{"formula": "MgZnF4", "sg": "Cmmm", "case": "uniaxial [010] strain of +1.6%", "xc": "PET-MAD-S 1.6 (machine-learned potential)", "lowest q = 0 optical phonon frequency ν_opt (minus sign if imaginary) [cm-1]": 66.96}
{"formula": "Al2NP", "sg": "P-4m2", "xc": "DFT-PBE", "remark": "without LO-TO splitting", "highest-frequency Γ mode without LO–TO splitting [cm-1]": 590}
{"formula": "VCoSi", "sg": "F-43m", "case": "uniaxial [001] strain of +1%", "xc": "DFT-PBE", "total energy per atom referenced to zero strain [meV atom⁻¹]": 0.967, "longitudinal stress in uniaxial tension (+) or compression (−) [GPa]": 2.386}
{"formula": "WMo3Te8", "sg": "Imm2", "xc": "optB88-vdW", "remark": "doubtful", "average electron effective mass [m_e]": 0.51}
{"formula": "L10 PtZn", "sg": "P4/mmm", "xc": "DFT-PBE", "V/N [Å^3/atom]": 14.6, "measured": "volume = 14.40 Å³/atom (diffraction)"}
{"formula": "Sb2Te3", "case": "sheet, -2% biaxial strain in its plane", "xc": "DFT (r2SCAN)", "total energy per atom referenced to zero strain [meV atom⁻¹]": 6.920, "mean in-plane 2D stress (positive = tensile) [N/m]": -1.812}
{"formula": "CuV2S4", "sg": "Fd-3m", "case": "at 6 GPa", "xc": "DFT (LDA)", "net spin moment [μB/atom]": 0.00}
{"formula": "KNa2AgO2", "sg": "I4mm", "xc": "MACE-MPA-0 (machine-learned potential)", "lowest q = 0 optical phonon frequency ν_opt (minus sign if imaginary) [cm-1]": 85.94}
{"formula": "Sc2Al", "sg": "P6_3/mmc", "xc": "DFT (r2SCAN)", "ΔH_f [eV atom⁻¹]": -0.39}
{"formula": "NbVMoO8", "sg": "Cm", "xc": "TPSS", "remark": "doubtful: it includes the strain energy of another functional's geometry", "ΔH_f [eV atom⁻¹]": -2.22}
{"formula": "Ti4CrN5", "sg": "R-3m", "case": "at 12 GPa", "xc": "DFT (r2SCAN)", "mean density of states in a window of roughly ±0.2 eV centred on E_F [states/eV per atom]": 0.376, "spin polarisation near the Fermi level [%]": -9.61, "largest local spin magnetic moment μ_spin [μ_B]": 2.488}
{"formula": "WAlN2", "sg": "P3m1", "xc": "DFT-PBE", "ρ_calc [g/cm³]": 10.16, "mean nearest-neighbour distance [Å]": 2.069, "unit cell dimension a [Å]": 5.787, "c [Å]": 5.385, "average distance from the Al site to its 6 nearest neighbors [Å]": 2.111}
{"formula": "Mg3BiPAs2", "sg": "P-6m2", "case": "at 1 GPa", "xc": "DFT-PBEsol", "remark": "without LO-TO splitting", "highest-frequency Γ mode without LO–TO splitting [cm-1]": 421}
{"formula": "GeSi7C7Sn", "sg": "P3m1", "xc": "GFN1-xTB (tight binding)", "lowest q = 0 optical phonon frequency ν_opt (minus sign if imaginary) [cm-1]": 53.61}
{"formula": "ZnSc2O4", "sg": "Fd-3m", "xc": "DFT (LDA)", "remark": "doubtful: it includes the strain energy of another functional's geometry", "ΔH_f [eV atom⁻¹]": -3.26}
{"formula": "RuCo3GeSi3", "sg": "R3", "xc": "DFT-PBEsol", "ΔH_f [eV atom⁻¹]": -0.56}
{"formula": "HgGeBi2", "sg": "P3m1", "case": "in the unit cell of HgSiBi2", "xc": "DFT-PBE", "mean density of states in a window of roughly ±0.2 eV centred on E_F [states/eV per atom]": 0.481, "average Fermi velocity [10⁵ m/s]": 4.896}
{"formula": "CsCl-type ruthenium aluminide", "xc": "DFT-PBEsol", "mean density of states in a window of roughly ±0.2 eV centred on E_F [states/eV per atom]": 0.768, "average Fermi velocity [10⁵ m/s]": 5.705, "polycrystalline shear modulus in the Voigt-Reuss-Hill approximation [GPa]": 115.5, "E_Hill [GPa]": 294.8, "single-crystal elastic constant C11 [GPa]": 338.7, "single-crystal elastic constant C12 [GPa]": 160.5, "measured": "shear modulus = 106 GPa (polycrystal, experimental column of Table 8), Young's modulus = 267 GPa (B2)"}
{"formula": "Hf3ZrTi2N6", "sg": "P-1", "case": "+1.6% biaxial strain in the (001) plane", "xc": "DFT (r2SCAN)", "mean density of states in a window of roughly ±0.4 eV centred on E_F [states/eV per atom]": 0.370, "total energy per atom referenced to zero strain [meV atom⁻¹]": 8.335, "average in-plane stress (tensile positive) [GPa]": 7.358}
{"formula": "Ti4CoNiCu2", "sg": "P4mm", "case": "biaxial ε_∥ = +3.6%, (110) plane", "xc": "EAM (force field)", "V/N [Å^3/atom]": 15.2}
{"formula": "lanthanum yttrium oxide (LaYO3)", "sg": "P3m1", "case": "uniaxial [1-100] strain of -0.75%", "xc": "DFT-PBE", "remark": "doubtful: the k-points may have missed a band edge, or a crossing of bands", "average electron effective mass [m_e]": 1.02}
{"formula": "Na3BiSbCl9", "sg": "P3m1", "xc": "HSE06@PBE", "calculated bandgap [eV]": 3.26}
{"formula": "Ti3AlN4", "sg": "R-3m", "xc": "DFT-PBEsol", "remark": "without LO-TO splitting", "highest-frequency Γ mode without LO–TO splitting [cm-1]": 716}
{"formula": "Sc3InGa2N6", "sg": "Cm", "case": "biaxial ε_∥ = +1.5%, (001) plane", "xc": "DFT-PBEsol", "d_max from Ga to its first coordination shell [Å]": 2.243, "strain along the (001) plane normal [%]": -1.446}